Computed values

Calculations on SnGeO4 (P2/c) (-2.4% (100) biaxial strain) with r2SCAN yield a static permittivity of 13.
Experimentally, unstrained CaO (Fm-3m) has a static permittivity of 11.8 (ceramic, at 1 MHz). With PBEsol+D4, we obtain for rock-salt CaO (Fm-3m) (+2% biaxial strain in the (001) plane) a static permittivity of 18.
In experiments on TiO2 (tetragonal), the static permittivity is 100 (at 1 MHz). Calculations on TiO2-II (Pbcn) with PBE yield a static permittivity of 82.
Experimentally, unstrained SrFCl (P4/nmm) has a static permittivity of 8.2 (in the basal plane). Calculations on matlockite-type SrFCl (P4/nmm) (+2.4% biaxial strain in the (001) plane) with PBEsol yield a static permittivity of 10.